DFT results

At the GGA-PBEsol level, the (100) surface plane of tetragonal Pr₂CuO₄ in I4/mmm, #139 (thickness t = 3.9 Å) shows a mean distance to the nearest neighbour of 2.097 Å, a distance between the film's outermost nuclei of 2.179 Å and a shortest distance between two atoms of 1.958 Å.
According to EV93, the (010) surface plane of monoclinic In₂B₂As₃Sb in Cm, #8 (thickness t = 5.6 Å) has a work function of 4.43 eV.
According to optB88-vdW, titanium at the niobium position (site 4 of 4) in trigonal TaNbN₂ in P3m1, #156 (8.33% Ti doping) has a density of states within about 0.4 eV of the Fermi level of 0.222 states/eV per atom.
At the AM05 level, cesium at the rubidium position in tetragonal RbNaTa₂O₆ in P4/mmm, #123 (1 out of 4) shows a calculated widest gap near the Fermi level of 2.003 eV and a calculated gap between filled and empty levels of 2.003 eV.
According to r2SCAN+D3(BJ), the (101̄1) surface plane of rhombohedral Ca₄Ag₂Ga in R3̄m, #166 (thickness t = 13.1 Å) has a calculated band gap of 0.00 eV.
According to MACE-MPA-0 (machine-learned potential), Ba2SrPb2Nb4O15 in P3m1 has a volume of 14.6 Å³ per atom.
At the SevenNet-0 (machine-learned potential) level, aluminum at the iron position in cubic FeRhPdZn in F4̄3m, #216 (1 out of 8) shows a substitution energy of -1.92 eV.
At the HSE level, the (010) surface of Ag2CdSiSeTe3 in Cm (13.1 Å film) shows an ionization energy of 5.72 eV.
At the r2SCAN+SOC level, the (112̄0) surface plane of hexagonal HfTaB₄ in P6/mmm, #191 (thickness t = 4.7 Å) shows a surface energy of 3.16 J/m².
According to PET-OMat-S (machine-learned potential), the neutral tin self-interstitial in triclinic InSnSe₃ in P1̄, #2 (30-atom host supercell, chemical potentials taken from the elemental phases) has a formation energy of -0.41 eV.
According to AM05, tetragonal Cs₂GeBr₅I in I4mm, #107 has a hole mass (harmonic mean over directions) of 0.967 m_e.
According to PET-OMat-S (machine-learned potential), hexagonal TaVB₄ in P6/mmm, #191 has a volume of 8.5 Å³ per atom.
At the r2SCAN-L level, MoIr in P4/mmm shows a density of states within about 0.2 eV of the Fermi level of 0.512 states/eV per atom and a mean Fermi velocity of 7.350 10⁵ m/s.
According to GGA-PBEsol, the neutral cesium vacancy in orthorhombic Cs₂Mn₃Te₄ in Ibam, #72 (36-atom host supercell, chemical potentials taken from the elemental phases) (remark: not the ground state; doubtful: it relaxed to a cell whose proportions differ from the given one's by over 8%) has a formation energy of 2.22 eV.
At the GGA-PBEsol level, a (010) film of GdSi (about 8 Å thick, with Ti for the outermost Gd) shows a mean distance to the nearest neighbour of 2.563 Å, a height between the outermost atoms of 5.913 Å and a distance from a replaced site to the nearest atom of the rest of the film of 2.633 Å.
According to SG4, bismuth at the molybdenum position in rhombohedral Ti₄MoC₄N in R3̄m, #166 (1 out of 4) (remark: doubtful: it includes the strain energy of another functional's geometry) has a substitution energy of 7.71 eV.
According to HSE, a neutral zirconium-on-palladium antisite defect (site 2 of 5) in tetragonal ZrPd₁₄In in P4/mmm, #123 (32-atom host supercell, chemical potentials taken from the elemental phases) (remark: doubtful: it includes the strain energy of another functional's geometry) has a formation energy of -3.77 eV.
At the PBEsol+D3(BJ) level, Ge substituting for Ga in NaGaTe2 in I-42d (1 in 8) (remark: doubtful: the moment doesn't fit the electron count, so bands are partly filled on this k-mesh) shows a net spin moment of the cell of 0.742 μB and a largest spin moment on one atom of 0.120 μB.
When bulk Sn2S3 (Pnma) is measured, the band gap is 1.1 eV (single crystal, XPS and inverse photoemission). According to HSE, an ultrathin sheet of monoclinic Sn₂S₃ in P2₁/m, #11 (N = 2 layers) has a calculated band gap of 1.48 eV.
At the r²SCAN level, the (110) surface plane of tetragonal Zr₂RuPd in P4/mmm, #123 (thickness t = 9.1 Å) shows a surface energy of 1.61 J/m².
According to r²SCAN, the neutral lithium vacancy in rhombohedral LiTi₃O₆ in R3, #146 (supercell of 40 atoms) has a density of states within about 0.4 eV of the Fermi level of 0.336 states/eV per atom, a spin polarisation near the Fermi level of 39.99 %, a net spin moment of the cell of 2.999 μB and a largest spin moment on one atom of 0.289 μB.
According to r2SCAN+SOC, the neutral cadmium vacancy in tetragonal CdSiAs₂ in P4̄m2, #115 (supercell of 32 atoms) has a density of states within about 0.4 eV of the Fermi level of 0.246 states/eV per atom.
According to r2SCAN+SOC, the (101̄0) surface plane of trigonal Na₂ThF₆ in P321, #150 (thickness t = 5.2 Å) has an ionization energy of 7.89 eV.
At the LDA level, tetragonal MnGa₃ in P4₂/mnm, #136 shows a calculated band gap of 0.00 eV.
At the HSE level, PdPbF6 in R-3m shows a calculated band gap of 3.44 eV.
According to r2SCAN+D3(BJ), monoclinic NbSn₂Te₃SSe₂ in Cm, #8 has a volume of 28.9 Å³ per atom.
According to mBEEF, sulfur at the chlorine position (site 2 of 4) in monoclinic Sc₅CCl₈ in C2/m, #12 (1 out of 16) has a density of states within about 0.4 eV of the Fermi level of 0.337 states/eV per atom.
According to r²SCAN, nitrogen at the oxygen position (site 3 of 6) in monoclinic CuI₂O₆ in P2₁, #4 (1 out of 24) has a net spin moment of the cell of 5 μB and a largest spin moment on one atom of 0.795 μB.
At the r²SCAN level, platinum at the iron position (next to 12 Ni) in orthorhombic MnFe₃Ni₈ in F222, #22 (1 out of 9) shows a density of states within about 0.4 eV of the Fermi level of 0.727 states/eV per atom, a spin polarisation near the Fermi level of -59.19 %, a net spin moment of the cell of 51.84 μB and a largest spin moment on one atom of 3.596 μB.
According to r²SCAN, KClF2 in R-3m has a formation energy of -1.81 eV per atom.
According to MACE-MPA-0 (machine-learned potential), the (010) surface of Co4Pt3Ni in Immm (9.3 Å film) has a surface energy of 2.18 J/m².
At the HSE level, the (100) surface plane of tetragonal CsNaPo in P4/nmm, #129 (thickness t = 13.4 Å) shows a calculated smallest direct gap of 2.019 eV.